Benchmark for orthoenstatite MgSiO3

Formation energy. Experiment gives -1548.9 kJ/mol, or -3.2107 eV/atom (formation enthalpy, enstatite, 298 K), -1546 kJ/mol, or -3.2037 eV/atom (formation enthalpy, Pbca, 298 K), -1547.8 kJ/mol, or -3.2084 eV/atom (formation enthalpy, enstatite, 298 K) and -1549 kJ/mol, or -3.2109 eV/atom (formation enthalpy, enstatite, 298 K). Calculations give -3.068 eV/atom with DFT-r2SCAN.

Debye temperature. Measurements give 731 K (enstatite, from elastic constants, from room-temperature mean sound velocity) and 732 K (single crystal, from elastic constants, mean sound speed from measured single-crystal elastic constants). Calculations give 748 K with DFT-r2SCAN.

Shear modulus. Experiment gives 75.4 GPa (enstatite, 298 K, Voigt-Reuss-Hill average), 77 GPa (orthopyroxene) and 76 GPa (enstatite, 298 K, polycrystalline average). Calculations give 79 GPa with DFT-r2SCAN.

Mean speed of sound. Experiment gives 5.376 km/s (measured elastic constants). Calculations give 5.48 km/s with DFT-r2SCAN.

Band gap. Experiment gives 8.8 eV (enstatite, 300 K, normal-incidence specular reflectance). Calculations give 4.67 eV with SOGGA, 6.77 eV with DFT-HSE06, 4.70 eV with rVV10, 4.73 eV with DFT-PBEsol, 9.21 eV with DD-RSH-CAM, 8.79 eV with DSH, 6.76 eV with HSE06 with spin-orbit coupling, 5.69 eV with DFT-r2SCAN and 4.70 eV with PBEsol+D3(BJ).

Poisson's ratio. Experiment gives 0.215 (295 K, Voigt-Reuss-Hill average of measured elastic constants) and 0.22 (enstatite). Calculations give 0.21 with DFT-r2SCAN.

Volume. Measurements give 10.41 Å³/atom (diffraction), 10.39 Å³/atom (diffraction), 10.39 Å³/atom (diffraction) and 10.42 Å³/atom (diffraction). Calculations give 10.46 Å³/atom with DFT-PBEsol, 10.39 Å³/atom with DFT-r2SCAN, 10.77 Å³/atom with rigid-ion Morse (force field) and 10.84 Å³/atom with PET-OMat-S (machine-learned potential).

Static dielectric constant. In the lab it is 8.23 (enstatite) and 8 (enstatite, typical rounded value, at MHz to GHz). Calculations give 6.9 with DFT-r2SCAN and 7.367 with DFT-PBEsol.